Task: estimate the SG4 result for Ra<sub>2</sub>SrCaBr<sub>8</sub> (C2/m).
Answer: mean high-frequency relative permittivity 3.355 and long-wavelength refractive index n<sub>∞</sub> averaged over polarisation directions 1.832

Experiment gives unstrained ZnP2 (P41212) a refractive index of 3.115 (single crystal, at 632.8 nm, along c, 293 K).
Task: estimate the r²SCAN+D3(BJ) result for tetragonal ZnP<sub>2</sub> (strained +4.5% in shear between [001] and [100]).
Answer: mean high-frequency relative permittivity 9.059 and long-wavelength refractive index n<sub>∞</sub> averaged over polarisation directions 3.010

Task: estimate the N12 result for LuRhF<sub>6</sub> (R-3).
Answer: mean high-frequency relative permittivity 2.660, long-wavelength refractive index n<sub>∞</sub> averaged over polarisation directions 1.631 and birefringence (n<sub>e</sub> − n<sub>o</sub>) 0.049

Q: What does r²SCAN+D3(BJ)-ATM give for NaLi<sub>2</sub>O<sub>3</sub> (R32)?
A: The mean high-frequency relative permittivity is 2.647, the long-wavelength refractive index n<sub>∞</sub> averaged over polarisation directions is 1.627 and the birefringence (n<sub>e</sub> − n<sub>o</sub>) is 0.283.

Q: What does PBEsol give for Zn<sub>2</sub>SeSF<sub>2</sub> (P1)?
A: The mean high-frequency relative permittivity is 3.824 and the long-wavelength refractive index n<sub>∞</sub> averaged over polarisation directions is 1.955.

Task: estimate the r²SCAN result for Zn4SeS2Te (Cm) (remark: doubtful).
Answer: mean high-frequency relative permittivity 6.260 and long-wavelength refractive index n<sub>∞</sub> averaged over polarisation directions 2.502

In experiments on BAs (F-43m), the refractive index is 3.02 (single crystal, at 778 nm, Brewster angle).
Q: What does PBEsol give for w-BAs?
A: The mean high-frequency relative permittivity is 9.714 and the long-wavelength refractive index n<sub>∞</sub> averaged over polarisation directions is 3.117.

Task: estimate the r²SCAN+D3(BJ)-ATM result for Bi2TeO6 (Ccce).
Answer: mean high-frequency relative permittivity 5.465 and long-wavelength refractive index n<sub>∞</sub> averaged over polarisation directions 2.338

Q: What does PBEsol give for BaSrO<sub>2</sub> (P4/mmm)?
A: The mean high-frequency relative permittivity is 4.091, the long-wavelength refractive index n<sub>∞</sub> averaged over polarisation directions is 2.023 and the birefringence (n<sub>e</sub> − n<sub>o</sub>) is 0.000.

Q: What does r²SCAN+D3(BJ) give for CsRb<sub>2</sub>YI<sub>6</sub> (R3)?
A: The mean high-frequency relative permittivity is 2.834, the long-wavelength refractive index n<sub>∞</sub> averaged over polarisation directions is 1.683 and the birefringence (n<sub>e</sub> − n<sub>o</sub>) is -0.002.

Task: estimate the PBEsol result for Al<sub>3</sub>BP<sub>3</sub>Sb (Amm2) (remark: doubtful).
Answer: mean high-frequency relative permittivity 10.12, isotropic average of the lattice thermal conductivity tensor at 300 K 43.35 W m⁻¹ K⁻¹, isotropic average of the lattice thermal conductivity tensor at 300 K in the absence of isotopic disorder 44.26 W m⁻¹ K⁻¹ and long-wavelength refractive index n<sub>∞</sub> averaged over polarisation directions 3.181

Task: estimate the LDA result for MgZnGeO<sub>4</sub> (Imma).
Answer: mean high-frequency relative permittivity 3.914 and long-wavelength refractive index n<sub>∞</sub> averaged over polarisation directions 1.978

In experiments on HfO2 (phase not stated), the electronic permittivity is 4 (from refractive index squared) and the refractive index is 1.95 (infrared).
Task: estimate the r²SCAN result for HfO<sub>2</sub> (P4<sub>2</sub>/nmc).
Answer: mean high-frequency relative permittivity 4.729, long-wavelength refractive index n<sub>∞</sub> averaged over polarisation directions 2.175 and birefringence (n<sub>e</sub> − n<sub>o</sub>) -0.109

Task: estimate the r²SCAN result for LaScAg<sub>2</sub>F<sub>8</sub> (I4/mmm).
Answer: mean high-frequency relative permittivity 2.743, long-wavelength refractive index n<sub>∞</sub> averaged over polarisation directions 1.656 and birefringence (n<sub>e</sub> − n<sub>o</sub>) -0.006

Q: What does PBEsol give for LiRhS<sub>2</sub> (P-3m1) (strained +4.5% in shear between [0001] and [1-100]) (remark: doubtful)?
A: The mean high-frequency relative permittivity is 14.65 and the long-wavelength refractive index n<sub>∞</sub> averaged over polarisation directions is 3.828.

Task: estimate the PBEsol result for KNa2Sc3Se6 (Cm).
Answer: mean high-frequency relative permittivity 7.150 and long-wavelength refractive index n<sub>∞</sub> averaged over polarisation directions 2.674

Task: estimate the r²SCAN result for Be<sub>2</sub>Cd<sub>2</sub>Se<sub>3</sub>Te (Pm) (remark: doubtful).
Answer: mean high-frequency relative permittivity 6.507 and long-wavelength refractive index n<sub>∞</sub> averaged over polarisation directions 2.551

Task: estimate the r²SCAN result for Zn<sub>2</sub>Hf<sub>2</sub>SO<sub>5</sub> (P1).
Answer: mean high-frequency relative permittivity 4.990 and long-wavelength refractive index n<sub>∞</sub> averaged over polarisation directions 2.234

Task: estimate the PBEsol result for Cd<sub>2</sub>AlNO<sub>2</sub> (Cmc2<sub>1</sub>) (remark: doubtful).
Answer: mean high-frequency relative permittivity 5.599 and long-wavelength refractive index n<sub>∞</sub> averaged over polarisation directions 2.366

Task: estimate the r²SCAN result for Ba4SbTe2I (I4/mmm) (remark: doubtful).
Answer: mean high-frequency relative permittivity 6.031 and long-wavelength refractive index n<sub>∞</sub> averaged over polarisation directions 2.456

Q: What does HLE16 give for HgSiF<sub>6</sub> (R-3)?
A: The mean high-frequency relative permittivity is 2.065, the long-wavelength refractive index n<sub>∞</sub> averaged over polarisation directions is 1.437 and the birefringence (n<sub>e</sub> − n<sub>o</sub>) is 0.011.

Experiment gives unstrained AgAlSe2 (chalcopyrite, I-42d) a refractive index of 2.47.
Task: estimate the PBEsol result for chalcopyrite AgAlSe<sub>2</sub> (I-42d) (uniaxially strained by +1% along [100]) (remark: doubtful).
Answer: mean high-frequency relative permittivity 7.385 and long-wavelength refractive index n<sub>∞</sub> averaged over polarisation directions 2.717

Task: estimate the LDA result for Ca2NI (P63/mmc) (+3% biaxial strain in the (10-10) plane).
Answer: mean high-frequency relative permittivity 5.707 and long-wavelength refractive index n<sub>∞</sub> averaged over polarisation directions 2.389

Task: estimate the PBEsol result for LaCO<sub>3</sub>F (P-62m).
Answer: mean high-frequency relative permittivity 3.364, long-wavelength refractive index n<sub>∞</sub> averaged over polarisation directions 1.834 and birefringence (n<sub>e</sub> − n<sub>o</sub>) 0.139

Q: What does PBEsol give for Au<sub>2</sub>ZnSiS<sub>4</sub> (I-4) (remark: doubtful)?
A: The mean high-frequency relative permittivity is 9.669 and the long-wavelength refractive index n<sub>∞</sub> averaged over polarisation directions is 3.110.

Q: What does PBEsol give for MgYScHfO6 (R3)?
A: The mean high-frequency relative permittivity is 4.328, the long-wavelength refractive index n<sub>∞</sub> averaged over polarisation directions is 2.080 and the birefringence (n<sub>e</sub> − n<sub>o</sub>) is -0.045.

Task: estimate the PBEsol result for MgCd<sub>2</sub>HgS<sub>4</sub> (I-42m) (remark: doubtful).
Answer: mean high-frequency relative permittivity 6.307 and long-wavelength refractive index n<sub>∞</sub> averaged over polarisation directions 2.511

Q: What does AM05 give for SrV<sub>2</sub>PdO<sub>8</sub> (P-3)?
A: The mean high-frequency relative permittivity is 5.844, the long-wavelength refractive index n<sub>∞</sub> averaged over polarisation directions is 2.417 and the birefringence (n<sub>e</sub> − n<sub>o</sub>) is -0.284.

Task: estimate the HLE16 result for ScGa<sub>3</sub>Al<sub>2</sub>N<sub>6</sub> (P-4m2).
Answer: mean high-frequency relative permittivity 4.961, long-wavelength refractive index n<sub>∞</sub> averaged over polarisation directions 2.227 and birefringence (n<sub>e</sub> − n<sub>o</sub>) 0.012

Experimentally, ZnSiO3 (amorphous) has a refractive index of 1.65 (at 589 nm).
Q: What does r²SCAN+D3(BJ)-ATM give for ZnSiO<sub>3</sub> (Ibam)?
A: The mean high-frequency relative permittivity is 2.566 and the long-wavelength refractive index n<sub>∞</sub> averaged over polarisation directions is 1.602.

Q: What does PBEsol give for VNO (P21/c) (remark: doubtful)?
A: The mean high-frequency relative permittivity is 19.11, the isotropic average of the lattice thermal conductivity tensor at 300 K is 22.84 W m⁻¹ K⁻¹, the isotropic average of the lattice thermal conductivity tensor at 300 K in the absence of isotopic disorder is 22.86 W m⁻¹ K⁻¹ and the long-wavelength refractive index n<sub>∞</sub> averaged over polarisation directions is 4.371.

Q: What does r²SCAN+D3(BJ)-ATM give for K2Al2Se3Te (C2)?
A: The mean high-frequency relative permittivity is 4.439 and the long-wavelength refractive index n<sub>∞</sub> averaged over polarisation directions is 2.107.